Calculated properties

When the barium platinum oxide Ba5Pt2O9 (space group P321) is calculated with hybrid DFT (HSE06), the calculated bandgap is 3.75 eV.
When Al4SiC4 (space group P63mc) is calculated with r2SCAN+rVV10, the calculated bandgap is 1.45 eV. In the lab, it shows a band gap of 2.5 eV (hexagonal wurtzite-type Al4SiC4, phase modulated spectroscopic ellipsometry).
When YAs3Te6 (space group P21/m) is calculated with hybrid DFT (HSE06), the calculated bandgap is 0.48 eV.
We ran hybrid DFT (HSE06) on the silver platinum selenide AgPt2Se3 (space group P-3m1) and found that its calculated bandgap is 0.56 eV.
When CsBaBi intermetallic (space group Pnma) is calculated with DD-r2SCANH with spin-orbit coupling, the calculated bandgap is 1.51 eV.
When cubic Na3PSe4 is calculated with hybrid DFT (HSE06), the calculated bandgap is 2.01 eV.
When CaSiP2 (space group I-42d) is calculated with hybrid DFT (HSE06), the calculated bandgap is 2.05 eV.
When RbLiO (space group Pnma) is calculated with hybrid DFT (HSE06), the calculated bandgap is 3.85 eV.
When Mg3(BO3)F3 (space group P63/m) is calculated with hybrid DFT (HSE06), the calculated bandgap is 7.59 eV.
When As2Te2S (space group C2/m) is calculated with G0W0 with spin-orbit coupling, the calculated bandgap is 0.89 eV.
We ran DFT (r2SCAN) on CdAl2O(BO3)2 (space group R32) and found that its calculated bandgap is 4.27 eV.
When 2H-CuScO2 is calculated with hybrid DFT (HSE06), the calculated bandgap is 3.67 eV. In the lab, CuScO2 (3-layer polytype, R-3m) shows an optical gap of 3.88 eV (powder, UV-vis absorption spectra).
We ran hybrid DFT (HSE06) on AlSiO3 (space group P-31m) and found that its calculated bandgap is 6.83 eV.
We ran r2SCANh on Cu2NiSiO5 (space group C2/m) and found that its calculated bandgap is 2.67 eV.
When the niobium sulfide Nb5S4 (space group I4/m) is calculated with DFT (r2SCAN), the calculated bandgap is 0.00 eV.
When P2Cl4 (space group P21/c) is calculated with evGW0, the calculated bandgap is 4.25 eV.
When BaSrCeHfO6 (space group P-1) is calculated with hybrid DFT (HSE06), the calculated bandgap is 4.24 eV.
We ran GW (G0W0@r2SCAN) on calcite-type AlBO3 (space group R-3c) and found that its calculated bandgap is 9.45 eV.
When KBaBO3 (space group C2/m) is calculated with r2SCAN+rVV10, the calculated bandgap is 4.07 eV.
When ZrP2O7 (space group Pnnm) is calculated with evGW0, the calculated bandgap is 8.16 eV.
We ran hybrid DFT (HSE06) on the lithium tin selenide Li2SnSe3 (space group Cc) and found that its calculated bandgap is 2.17 eV.
When the cadmium phosphide CdP2 (space group Pna21) is calculated with hybrid DFT (HSE06), the calculated bandgap is 2.12 eV. When CdP2 (phase not stated) is measured, the band gap is 2.02 eV.
When cubic ZnZrF6 is calculated with hybrid DFT (HSE06), the calculated bandgap is 8.69 eV.
When perovskite CsCaH3 is calculated with r2SCANh, the calculated bandgap is 4.31 eV.